DFT results

B19 TiPt [Pmma], -2% (100) biaxial strain; MEAM (force field); volume: 15 Å³/atom; vs measured: unstrained TiPt (Pm-3m): volume 16.26 Å³/atom (diffraction)
RhPdNi2Ge2 [P4mm]; LAK; computed band gap: 0.0 eV
Ba3SrSn2O6 [P-3m1]; r2SCAN+rVV10; volume: 20 Å³/atom
KCuC2N2 [R-3m]; DFT-PBEsol; hole mass (harmonic mean over directions): 4.629 m_e; elastic constant C11: 11.51 GPa; elastic constant C12: 5.86 GPa; elastic constant C13: 15.33 GPa; elastic constant C33: 64.25 GPa